PBEsol run on BiVO₄ (bismuth vanadium tetraoxide) (space group P4/nbm, #125) finished: unit-cell parameter a = 5.586 Å, cell length c = 4.796 Å, mass density = 7.189 g/cm^3, mean nearest-neighbour distance = 1.851 Å, min. O–1NN distance = 1.732 Å, largest O–ligand distance in the first coordination shell = 1.732 Å [measured: BiVO4 (pucherite, Pbcn): density 6.63 g/cm³ (calculated from unit cell, X-ray)]
LDA run on MoPtSe₂Te₂, two-dimensional structure (remark: doubtful: it includes the strain energy of another functional's geometry) finished: ΔH_f = -0.19 eV atom⁻¹
PBEsol run on ordered Mg₀.₅Zn₀.₅O (space group Cm, #8), +1.5% (001) biaxial strain, out-of-plane dimension fixed finished: E_strain = 4.437 meV atom⁻¹, mean biaxial stress (tension positive) = 4.155 GPa
GW (G0W0 from PBE) run on C (space group Fd-3m) finished: computed band gap = 5.52 eV [measured: band gap 5.5 eV (diamond, 298 K)]
rVV10 run on NiI₂ (nickelous iodide) (space group C2/m, #12) finished: largest single-site spin moment (m_max) = 1.251 μB [measured: ordered moment 1.6 μB (for Ni, 4.2 K)]
PET-OMAD-S (machine-learned potential) run on ordered Sn₀.₃₇₅Ge₀.₆₂₅ (space group Pm, #6), under biaxial strain of -0.5% in the (001) plane finished: V/N = 27.1 A^3/atom
PBE run on Ta3Nb4Ru7 (space group P4mm), +2.25% biaxial strain in the (001) plane (remark: doubtful) finished: E_strain = 12.11 meV atom⁻¹
rVV10 run on GeBiSbTe₄ (space group R3m, #160), under biaxial strain of -0.8% in the (0001) plane finished: unit-cell parameter a = 4.366 Å, cell length c = 41.18 Å, mass density = 6.695 g/cm^3, mean nearest-neighbour distance = 3.058 Å, min. Bi–1NN distance = 3.103 Å, largest Bi–ligand distance in the first coordination shell = 3.376 Å
r2SCAN run on CaAgGe (space group P6̄2m, #189), under biaxial strain of +0.5% in the (0001) plane finished: DOS within ~0.2 eV of E_F = 0.499 states/eV per atom, E_strain = 0.367 meV atom⁻¹, mean biaxial stress (tension positive) = 0.551 GPa
MS2 run on Ni₂In₃ (space group P3̄m1, #164), lattice fixed to that of Pd₂In₃ finished: DOS within ~0.2 eV of E_F = 0.370 states/eV per atom
HSE06@PBE run on cristobalite-type boron orthophosphate (space group I4̄, #82), under biaxial strain of +2.25% in the (001) plane finished: computed minimum vertical band gap = 9.561 eV
r2SCAN run on HgZn₃S₂Se₂ (space group P3m1, #156) finished: V/N = 22.6 A^3/atom
LDA run on In₂SiF₆ (space group Fm3̄m, #225) finished: average electron effective mass = 0.46 m0
PBEsol run on GeSi3 (space group P-4m2), +1.5% biaxial strain in the (100) plane finished: lowest zone-center optical phonon frequency (negative if imaginary) = 118.3 cm-1
MACE-MPA-0 (machine-learned potential) run on TaNbCo₃Cu₃ (space group P6̄m2, #187), under biaxial strain of +1.2% in the (112̄0) plane finished: E_strain = 3.632 meV atom⁻¹, mean biaxial stress (tension positive) = 3.814 GPa
PBEsol run on ordered InTe₀.₅S₀.₅ (space group Fmmm, #69), under biaxial strain of +1% in the (010) plane finished: V/N = 28.4 A^3/atom
PBE run on Pt₂Cu (space group I4/mmm, #139), lattice fixed to that of Co₂Cu finished: mean nearest-neighbour distance = 2.443 Å, mean distance between the platinum site and the 12 closest atoms = 2.540 Å
SevenNet-l3i5 (machine-learned potential) run on Hf2Zr3O10 (space group R-3m) finished: ΔH_f = -3.35 eV atom⁻¹
HSE06@PBE run on Li2TaNbO6 (space group P4/m), at 4 GPa finished: computed minimum vertical band gap = 4.202 eV
HSE06@PBE run on CuPt-type In₀.₅Ga₀.₅P, under biaxial strain of -3.6% in the (101̄0) plane finished: computed band gap = 1.19 eV [measured: unstrained In0.5Ga0.5P (CuPt-ordered, R3m): band gap 1.85 eV (298 K, ordered alloy, smallest gap observed)]
r2SCAN run on ordered Ta₀.₂₅Nb₀.₇₅O₂ (space group Pmmm, #47) finished: unit-cell parameter a = 2.898 Å, lattice constant b = 6.981 Å, cell length c = 6.992 Å, mass density = 6.899 g/cm^3, mean nearest-neighbour distance = 2.008 Å, min. Ta–1NN distance = 1.988 Å
PET-OMat-S (machine-learned potential) run on LaCo₂Si (space group R3̄m, #166) (remark: without LO-TO splitting) finished: highest optical phonon frequency at Γ = 371 cm-1
rev-vdW-DF2 run on CdAl2SnO6 (space group P-3m1), +1.5% biaxial strain in the (0001) plane finished: V/N = 11.6 A^3/atom
PBE run on TaNb₂Mn₃Co₆ (space group P6₃mc, #186) finished: largest single-site spin moment (m_max) = 1.410 μB